DFT results

Q: What does LDA give for NiGa2 [P4/mmm]?
A: The volume is 14.3 Å³ per atom.

Task: estimate the PBEsol result for CaCdPH [R-3m] (constrained to the CaZnPH lattice).
Answer: theoretical smallest direct gap 1.885 eV

Q: What does PBEsol+SOC give for TaTi2S2Se4 [Cm] (on the lattice of TaSn2S2Se4)?
A: The density of states within about 0.2 eV of the Fermi level is 0.695 states/eV per atom, the largest spin moment on one atom is 0.350 μB and the largest orbital moment on one atom, in size is 0.042 μB.

Task: estimate the r²SCAN result for CoNi5Te8 [F-43m].
Answer: energy of formation -0.19 eV per atom

Q: What does HSE06@PBE give for ordered WSe1.25Te0.75 [Cm] (+1.2% uniaxial deformation along [010])?
A: The theoretical smallest direct gap is 1.487 eV.

Q: What does LDA give for Ti2V2Si2C [Cm]?
A: The density of states within about 0.2 eV of the Fermi level is 0.681 states/eV per atom.

Task: estimate the evGW0@r2SCAN result for Ba2GeO2S2 [P2_1/m].
Answer: theoretical band gap 4.83 eV

Task: estimate the LAK result for BiTaO4 [I41/amd].
Answer: volume 16.1 Å³ per atom
Experimentally, BiTaO4 (Pnna) has a volume of 13.72 Å³/atom (diffraction).

Task: estimate the SevenNet-0 (machine-learned potential) result for Ta2VFe3 [R-3m].
Answer: lowest optical phonon at the zone centre (negative if imaginary) 70.11 cm⁻¹

Task: estimate the LDA result for Rb2ZnSnTe4 [I-42m].
Answer: theoretical band gap 0.52 eV

Q: What does AM05 give for Ba3Tl2O6 [I4/mmm]?
A: The density of states within about 0.4 eV of the Fermi level is 0.083 states/eV per atom.

Q: What does EAM (force field) give for TaW2Mo5 [I4/mmm]?
A: The volume is 16.0 Å³ per atom.

Task: estimate the PET-MAD-S 1.6+D3(BJ) (machine-learned potential) result for Anh-B (Mg14Si5O24) ((001) in-plane biaxial strain of +2%).
Answer: energy relative to the unstrained cell 8.086 meV/atom and mean in-plane stress, positive in tension 6.509 GPa

Q: What does r²SCAN give for Co4Al3Si [P4/mmm]?
A: The net moment is 0.20 μB per atom.

Q: What does r²SCAN give for BaOsFeO6 [P-31m] (remark: doubtful: it includes the strain energy of another functional's geometry)?
A: The energy of formation is -1.63 eV per atom.

Task: estimate the BEEF-vdW result for ZnV2O4 [I41/amd] (+1% biaxial strain in the (100) plane).
Answer: net moment 0.00 μB per atom